| formula | space group | system | experiment | functional | volume [Å³/atom] |
|---|---|---|---|---|---|
| rock-salt germanium(II) sulfide | Fm-3m, No. 225 | - | GeS (Pnma): volume = 20.48 Å³/atom (diffraction) | rev-vdW-DF2 | 19.8 |
| zinc-blende magnesium selenide | F-43m, No. 216 | - | - | PBE+D3(BJ) | 25.8 |
| ZrPt2CoSi4 | Pm | - | - | DFT-PBE | 15.1 |
| orthorhombic AuBi2Sb2 | Aea2, No. 41 | - | - | MACE-MPA-0 (machine-learned potential) | 28.8 |
| monoclinic RuCo2NiSi8 | Cm, No. 8 | - | - | GFN1-xTB (tight binding) | 14.7 |
| orthorhombic CsCu2Br3 | Cmcm, No. 63 | - | volume = 29.52 Å³/atom (diffraction) | r2SCAN+SOC | 29.4 |
| InGa4AsSb4 | R3m | +0.5% biaxial strain in the (11-20) plane | - | DFT-PBE | 30.2 |
| trigonal Ta2TiCo9 | P-3m1, No. 164 | uniaxial strain ε = +2.4% along [0001] | - | EAM (force field) | 12.6 |